Computed values

Task: estimate the r2SCAN result for Cs2Zn2HfSeS4 in C2/c, #15.
Answer: bulk modulus B0 31 GPa

Q: What does r2SCAN+D4 give for Lu2C in P-3m1 (remark: the magnetic order is undecided)?
A: The magnetic moment is 0.1 Bohr magnetons per atom.

Task: estimate the r2SCAN+U result for KBa7Cu4(AsO4)7(SO4) in Pm, #6.
Answer: site magnetic moment (max.) 0.71 μB, μ_0M_s 0.00 T and ferromagnetic stabilization energy relative to the lowest competing magnetic order -10 meV per magnetic atom

Q: What does r2SCAN give for BaZr2Ru3PtAl2 in P4/nmm, #129?
A: The density is 8.18 g/cm3, the E_compound − E_competing phases is 71 meV per atom, the atomization energy per atom is 5.76 eV atom⁻¹ and the density of states at the Fermi level is 0.37 per eV per atom.

Task: estimate the r2SCAN+rVV10 result for Ba10CuB5N12 in C2/m.
Answer: atomic volume 20 A^3/atom

Q: What does r2SCAN give for Gd2MgSiO6 in P21/c?
A: The bulk modulus B0 is 183 GPa.

Task: estimate the r2SCAN result for Cs4Co2Mo2N7 in P-1, #2.
Answer: atomic volume 21 A^3/atom

Task: estimate the r2SCAN result for the Zr2Co2Ga3Al7 (0 0 1) surface in Cmm2, #35 (without spin polarization).
Answer: specific surface energy 1.4 J m⁻²

Q: What does r2SCAN give for the Zn2NiO4 (0 0 1) surface in P4122, #91 (without spin polarization)?
A: The specific surface energy is 1.3 J m⁻².

Task: estimate the r2SCAN result for Mo2ReSi6 in I4/mmm, #139.
Answer: density 7.62 g/cm3, E_compound − E_competing phases 58 meV per atom, atomization energy per atom 5.59 eV atom⁻¹ and density of states at the Fermi level 0.25 per eV per atom

Q: What does r2SCAN give for the (100) surface of Ru7IrO16 in Immm (slab: large)?
A: The r2SCAN-calculated adsorption energy E_ads for H2O is -1.46 eV, the r2SCAN-calculated adsorption energy E_ads for NH3 is -2.14 eV and the E_ads(H2O) − E_ads(NH3) (r2SCAN) is 0.68 eV.

Q: What does HSE06 give for In3AlSb2As2 in C2, #5?
A: The calculated min. direct gap is 0.82 eV and the calculated Eg (with SOC) is 0.67 eV.

Task: estimate the r2SCAN+U result for CrTi23O48 in Cm (element: O).
Answer: formation energy of a surface O vacancy 3.32 eV

Task: estimate the r2SCAN result for TiAl in C2/m, #12 (remark: the magnetic order is undecided).
Answer: magnetic moment 0.0 Bohr magnetons per atom

Task: estimate the r2SCAN+rVV10 result for the Tl2Cd13Te16 (2 0 1) surface in P-4m2, #115 (remark: may be polar).
Answer: specific surface energy 0.4 J m⁻²

Q: What does r2SCAN give for Na3H5Se4O16 in P-1, #2?
A: The atomic volume is 12 A^3/atom.
In experiments on it, the volume is 12.28 Å³/atom (diffraction).

Q: What does r2SCAN give for Ti4Al2Bi in I4/mmm?
A: The shear modulus is 40 GPa and the elastic modulus (E) is 107 GPa.

Task: estimate the r2SCAN+rVV10 result for Zn2TiO4 in R-3, #148.
Answer: electron effective mass for density of states calculations 0.68 m_e, m*_DOS,h 3.61 m_e, minimum CB to CB+1 separation ΔE_min around the CBM 0.69 eV, smallest principal value of the conduction-band effective mass tensor 0.67 m_e, heaviest principal electron mass 0.73 m_e and splitting between the spin-up and spin-down conduction band minima 0.00 eV

Task: estimate the r2SCAN+U result for Sr5Ti2O9 in I4/mmm, #139.
Answer: magnetic moment 0.0 Bohr magnetons per atom

Task: estimate the r2SCAN result for Ti5B2O3 in Cmmm.
Answer: magnetic moment 0.0 Bohr magnetons per atom

Task: estimate the r2SCAN result for Pt8Zn in I4/mmm, #139.
Answer: specific surface energy of the easiest face in its most favourable termination 1.58 J m⁻² and Φ (lowest-energy face, lowest-energy termination) 5.71 eV

Task: estimate the r2SCAN result for the Be4GeN4 (0 0 1) surface in P42/nmc, #137.
Answer: VBM depth below vacuum 4.9 eV

Q: What does PBE0 give for Ba7Ca8Zn(O2)16 in P1, #1?
A: The atomic volume is 15 A^3/atom.

Task: estimate the r2SCAN+rVV10 result for Mg2HgZnTe4 in I-42m, #121.
Answer: atomic volume 32 A^3/atom